First-principles data

| compound | space group | system | functional | remark | result | observed |
|---|---|---|---|---|---|---|
| CaAg | No. 63 | (001) surface, 7.0 Å slab | r²SCAN+rVV10 | - | density of states within about 0.2 eV of the Fermi level 0.519 states/eV per atom | - |
| SnSeTe | P3m1 | sheet, 2 layers | PBEsol+D3(BJ) | - | density of states within about 0.2 eV of the Fermi level 0.311 states/eV per atom | - |
| Ti3MoN2 | No. 44 | - | DFT-LDA | - | density of states within about 0.2 eV of the Fermi level 0.721 states/eV per atom | - |
| ordered NiGe0.5Si0.5 | - | film with its surfaces parallel to the (010) planes, film thickness ~12 Å, plane indexed on the ordered lattice, Ti replacing the outermost Ge atoms | r²SCAN | - | density of states within about 0.2 eV of the Fermi level 0.455 states/eV per atom; spin polarisation near the Fermi level 3.80 %; largest spin moment on one atom 0.420 μB | - |
| CaFe2P2 | No. 139 | (100) surface, 7.6 Å slab | GGA-PBEsol | - | density of states within about 0.2 eV of the Fermi level 0.721 states/eV per atom; spin polarisation near the Fermi level -24.06 %; largest spin moment on one atom 0.925 μB | - |
| B2 CoFe | Pm-3m | - | DFT-LDA | - | density of states within about 0.2 eV of the Fermi level 0.807 states/eV per atom; spin polarisation near the Fermi level -65.64 %; largest spin moment on one atom 2.670 μB | ordered moment = 2.9 μB (for Fe) |
| Nb2WRuN3 | No. 44 | (100) surface, 10.5 Å slab | GGA-PBE | - | density of states within about 0.2 eV of the Fermi level 0.493 states/eV per atom | - |
| LiPd2Cu | No. 225 | (110) surface, 10.6 Å slab | GGA-PBE | doubtful | density of states within about 0.2 eV of the Fermi level 0.534 states/eV per atom | - |
| Pb3Sn | No. 194 | (0001) surface, 11.3 Å slab | r²SCAN | - | density of states within about 0.2 eV of the Fermi level 0.499 states/eV per atom | - |
| orthorhombic NiGe | Pnma | - | GGA-PBE | - | density of states within about 0.2 eV of the Fermi level 0.305 states/eV per atom | - |
| C16 Zr2Fe | - | - | r²SCAN | - | density of states within about 0.2 eV of the Fermi level 0.871 states/eV per atom | - |
| NaHg2 | No. 191 | (10-10) surface, 17.9 Å slab | revPBE | - | density of states within about 0.2 eV of the Fermi level 0.372 states/eV per atom | - |
| TaMoAs2I2 | No. 8 | freestanding sheet, 1L | DFT-LDA | doubtful | density of states within about 0.2 eV of the Fermi level 0.399 states/eV per atom | - |
| MnP-type PtSi | - | - | WC | - | density of states within about 0.2 eV of the Fermi level 0.244 states/eV per atom | - |
| Co2NiCu2 | No. 71 | (001) surface, 6.2 Å slab | DFT-LDA | - | density of states within about 0.2 eV of the Fermi level 1.578 states/eV per atom; spin polarisation near the Fermi level -75.21 %; largest spin moment on one atom 1.768 μB | - |
| PdNiGe | P4/nmm | - | r²SCAN | - | density of states within about 0.2 eV of the Fermi level 0.155 states/eV per atom | - |
| TiGeSi | No. 15 | (001) surface, 10.8 Å slab | GGA-PBEsol | - | density of states within about 0.2 eV of the Fermi level 0.636 states/eV per atom | - |
| ordered Ta0.5Nb0.5C | No. 187 | (11-20) surface, 3.7 Å slab | r²SCAN | - | density of states within about 0.2 eV of the Fermi level 0.260 states/eV per atom | - |
| HfSTe | No. 156 | freestanding sheet, layer count 2 | LDA (VWN) | - | density of states within about 0.2 eV of the Fermi level 0.243 states/eV per atom | - |
| CuSnO2 | P4mm | sheet, 4 layers | PBE+U | doubtful | density of states within about 0.2 eV of the Fermi level 0.326 states/eV per atom | - |
| ZrVNi4 | No. 12 | (100) surface, 11.7 Å slab | DFT-LDA | - | density of states within about 0.2 eV of the Fermi level 0.795 states/eV per atom | - |
| HfCuGe | No. 139 | - | DFT-LDA | - | density of states within about 0.2 eV of the Fermi level 0.276 states/eV per atom | - |
| hcp Cu | - | (10-10) surface, 8.7 Å slab | GGA-PBEsol | - | density of states within about 0.2 eV of the Fermi level 0.371 states/eV per atom | - |
| AuCuSnBi | P3m1 | (11-20) surface, 6.5 Å film | GGA-PBEsol | - | density of states within about 0.2 eV of the Fermi level 0.522 states/eV per atom | - |
| CoNiSi4 | No. 59 | (100) surface, 3.8 Å slab | r²SCAN | - | density of states within about 0.2 eV of the Fermi level 0.385 states/eV per atom | - |
| V2MnCo | No. 123 | (110) surface, 4.0 Å slab | r²SCAN | doubtful | density of states within about 0.2 eV of the Fermi level 0.782 states/eV per atom; largest spin moment on one atom 2.430 μB | - |
| Si3C | Imm2 | (110) surface, 12.9 Å film | r²SCAN | - | density of states within about 0.2 eV of the Fermi level 0.155 states/eV per atom | - |
| CoB | - | film with its surfaces parallel to the (100) planes, thickness: approx. 8 Å | PW91 | - | density of states within about 0.2 eV of the Fermi level 0.741 states/eV per atom | - |
| hcp Ni | - | - | GGA-PBEsol | - | density of states within about 0.2 eV of the Fermi level 2.052 states/eV per atom; mean Fermi velocity 2.088 10⁵ m/s; spin polarisation near the Fermi level -83.29 %; largest spin moment on one atom 0.662 μB | Ni (Fm-3m): ordered moment = 0.6 μB (for Ni, reduced to saturation at 0 K) |
| Ca2ZnSn | No. 38 | - | DFT-LDA | - | density of states within about 0.2 eV of the Fermi level 0.623 states/eV per atom; mean Fermi velocity 4.194 10⁵ m/s | - |
| eta-AuSn4 | No. 68 | (001) surface, 13.1 Å slab | GGA-PBE | - | density of states within about 0.2 eV of the Fermi level 0.525 states/eV per atom | - |
| hcp Mn | - | (0001) surface, 4.0 Å slab | DFT-LDA | doubtful | density of states within about 0.2 eV of the Fermi level 1.288 states/eV per atom | - |